PBE+U run on V2Fe2Al2O9 (P2) finished: volume = 12.9 Å³/atom
DFT-r2SCAN run on Pb2CO3Br2 (P4/mbm), at 2.5 GPa finished: volume = 19.0 Å³/atom; vs measured: Pb2CO3Br2 (P4/mbm) at ambient pressure: volume 19.67 Å³/atom (diffraction)
SevenNet-l3i5 (machine-learned potential) run on CCrNTi (R3m, #160) finished: volume = 9.4 Å³/atom
PBE+D3(BJ) run on CuO₂Sn (P4mm, #99) finished: volume = 15.1 Å³/atom
PBE+D3(BJ) run on BiClCuSb (P3m1, #156), at 1 gigapascals finished: volume = 28.4 Å³/atom
DFT-PBE run on WMoO6 (Pmm2), -1.5% uniaxial strain along [100] finished: volume = 14.4 Å³/atom
SevenNet-0 (machine-learned potential) run on Ge₂PbSi (P3m1, #156), -0.75% uniaxial deformation along [0001] finished: volume = 27.6 Å³/atom
SCAN run on fcc Pt finished: volume = 14.9 Å³/atom; vs measured: volume 15.09 Å³/atom (diffraction)
DFT-PBE run on AlO₃Y (Cm, #8) finished: volume = 12.7 Å³/atom; vs measured: AlO3Y (P63/mmc): volume 12.34 Å³/atom (diffraction)
DFT-r2SCAN run on Sb (Cmmm, #65) finished: volume = 29.4 Å³/atom; vs measured: Sb (R-3m): volume 30.20 Å³/atom (diffraction)
TPSS run on InN (P6̄m2, #187) finished: volume = 13.3 Å³/atom; vs measured: InN (P63mc): volume 15.39 Å³/atom (diffraction)
PBE+D3(BJ) run on CdGa₂O₆Sn (P3̄m1, #164), (0001) in-plane biaxial strain of +1% finished: volume = 12.4 Å³/atom